DFT results

With optB86b-vdW, we obtain for trigonal BaSi₂ a net spin moment of 0.00 μB per atom.
With optB86b-vdW, we obtain for SiTeTi in P4/nmm a volume per atom of 19.6 Å3/atom.
When MgN2Si (Pna21) is measured, the density is 3140 kg/m³ (ceramic, 300 K). When MgN2Si (Pna21) is measured, the smallest direct gap is 6.35 eV (film, optical transmittance). Calculations on orthorhombic MgN₂Si in Pna2₁ with hybrid DFT (HSE06) yield a computed lowest direct bandgap of 6.00 eV, a ρ of 3.16 g/cc and a decomposition energy ΔE_d (compound minus competing phases) of -215 meV atom⁻¹.
Calculations on Na2Co2GeO6 in C2/m with DFT (r2SCAN) yield a ρ of 4.89 g/cc and an E_coh of 4.64 eV atom⁻¹.
Calculations on CdIn₂Sn in P4/mmm with r²SCAN+rVV10 yield a formation energy per atom of 0.07 eV atom⁻¹.
Calculations on CuBe4O5 in P42/mmc with r²SCAN+U (remark: without LO-TO splitting) yield a highest phonon wavenumber at q = 0 (without LO–TO splitting) of 1065 cm-1.
With DD-RSH-CAM with spin-orbit coupling, we obtain for CsH₃Sr in Pm3̄m a computed band gap of 5.33 eV.
Calculations on Au₄GePt₂ in I4/mmm with DFT (r2SCAN) yield a net spin moment of 0.00 μB per atom.
Calculations on Sc3CdC in Pm-3m with DFT (r2SCAN) yield a ρ of 4.55 g/cc, a decomposition energy ΔE_d (compound minus competing phases) of -73 meV atom⁻¹ and an electronic density of states at the Fermi level N(E_F) of 0.63 per eV per atom.
With Boltzmann equation in the hybrid HSE06, we obtain for CaO₆PbZr₂ in Pmc2₁ (temperature: 300) an orientationally averaged κ_ph at room temperature from the BTE with HSE06 force constants of 1.56 W/m·K, a HSE06-BTE phonon thermal conductivity at room temperature, minimised over all directions of 1.39 W/m·K, a lattice thermal conductivity anisotropy ratio κ_max/κ_min at room temperature (BTE, HSE06) of 1.21, an average phonon linewidth as a percentage of frequency at room temperature from a BTE calculation at the HSE06 level of 5.42 % and a fractional contribution of the wave-like channel to κ_ph at room temperature (BTE, HSE06 force constants) of 41.80 %.
With hybrid DFT (HSE06), we obtain for Ga₂MgO₄ in Imma a minimum vertical separation between the two lowest conduction bands near the CBM (HSE06, up to 5 eV) of 3.06 eV.
With DFT (r2SCAN), we obtain for La6IrO12 in R-3 a maximum on-site magnetic moment of 1.22 μ_B, a magnetization of 0.00 T and a min(E_non-FM) − E_FM of -1 meV per magnetic atom.
With DFT (r2SCAN), we obtain for Ta2Mo4C3N3 in Imm2 a modulus of rigidity of 264 GPa and an elastic modulus (E) of 638 GPa.
Calculations on InGaTe5 in I-4 (temperature: 300) with derived from AMSET without the carriers' screening of phonons (r²SCAN's bands fitted to HSE06's, with spin-orbit coupling), and from the phonons' Boltzmann equation (r²SCAN) yield a ZT_max (n-type, T = 600 K, κ_ph scaled from 300 K) of 1.04.
Calculations on Bi₄MoO₁₂Te in P2₁ with DFT (r2SCAN) yield a modulus of rigidity of 55 GPa and an elastic modulus (E) of 129 GPa.
With r²SCAN+rVV10, we obtain for the (01-1) surface of Sb2Br5Cl in P1 a surface energy per unit area of 0.14 J/m^2.